GaAl2N3 (P3m1), -2% biaxial strain in the (0001) plane
functional: rSCAN
ΔE vs. the undeformed cell: 14.22 meV atom⁻¹
average of the two in-plane principal stresses (tension taken as positive): -10.86 GPa

B3 zinc oxide, +1.2% uniaxial strain parallel to [110]
functional: rigid-ion Morse (force field)
mean atomic volume: 11.7 Å³/atom
experiment: unstrained ZnO (P63mc): volume 11.90 Å³/atom (293 K, diffraction)

Nb (Im-3m)
functional: revPBE
mean density of states in a window of roughly ±0.2 eV centred on EF: 1.567 states/eV per atom
mean carrier speed at the Fermi energy: 5.434 10⁵ m/s
isotropically averaged Drude plasma energy: 8.969 eV
orientationally averaged ρλ figure of merit: 4.001 10⁻¹⁶ Ω m²
experiment: plasma energy 7.21 eV (from infrared Drude fit, optical), product of resistivity and mean free path 3.72 10⁻¹⁶ Ω m² (the material constant of Mayadas et al.)

CaC2-type barium peroxide
functional: PBEsol
mean atomic volume: 16.0 Å³/atom
experiment: volume 16.33 Å³/atom (diffraction)

half-Heusler HfPdSn (F-43m)
functional: LDA
harmonic mean of the directional hole effective masses: 0.511 mₑ

hcp hafnium
functional: LDA
remark: without LO-TO splitting
top zone-centre optical mode: 112 cm-1

rock-salt lanthanum monosulfide (Fm-3m), under biaxial strain of +3% in the (001) plane
functional: PET-MAD-S 1.6 (machine-learned potential)
mean atomic volume: 26.8 Å³/atom
experiment: unstrained LaS (Fm-3m): volume 24.24 Å³/atom (diffraction)

Ag2CdS2 (P-3m1)
functional: vdW-DF-C09
remark: doubtful
mean density of states in a window of roughly ±0.2 eV centred on EF: 0.029 states/eV per atom